- MgLa2GeO6 in R-3, No. 148: LDA+U static dielectric constant 25.5
- K2PdH6 in Fm-3m, No. 225: PET-OMAD-S (machine-learned potential) shear modulus (Hill average) 9.13 GPa, Young's modulus (Hill average) 23.08 GPa, elastic constant C11 28.22 GPa, elastic constant C12 10.34 GPa, elastic constant C44 9.26 GPa, Poisson's ratio (Hill average) 0.264
- SrCuSF in P4/nmm, No. 129: BEEF-vdW volume 17.7 Å³ per atom [experimental value: volume 16.94 Å³/atom (diffraction)]
- HfNb2Mo3 in Cmmm, No. 65: mBEEF computed band gap 0.00 eV
- RbCdP in P4/nmm: PET-OMat-S+D3(BJ) (machine-learned potential) shear modulus (Hill average) 17.15 GPa, Young's modulus (Hill average) 43.06 GPa, elastic constant C11 63.52 GPa, elastic constant C12 13.12 GPa, elastic constant C13 16.52 GPa, elastic constant C33 46.26 GPa
- PbZrO3 in P21/m, No. 11, under 4 GPa pressure: r²SCAN+rVV10 volume 13.3 Å³ per atom [experimental value: PbZrO3 (Pbam) at ambient pressure: volume 14.25 Å³/atom (300 K, diffraction)]
- Cu3ZnAl2 in P4/mmm, No. 123: HISS (remark: without LO-TO splitting) highest zone-center phonon frequency 318 cm⁻¹
- Pd4ZnCuAl2 in Cmmm, No. 65: N12 computed band gap 0.00 eV
- In3Al2PSb4 in R3m: r2SCAN volume 30.9 Å³ per atom
- TaNi5 in P-62m, No. 189: PBEsol density of states within about 0.2 eV of the Fermi level 0.787 states/eV per atom, shear modulus (Hill average) 84.83 GPa, Young's modulus (Hill average) 227.8 GPa, elastic constant C11 354.4 GPa, elastic constant C12 204.8 GPa, elastic constant C13 161.0 GPa
- GeSiS4 in I-4, No. 82: LDA (remark: doubtful) hole mass (harmonic mean over directions) 1.009 m_e
- MgZnSe2 in P3m1, No. 156, ε_[0001] = -1%, uniaxial: SCAN computed band gap 2.18 eV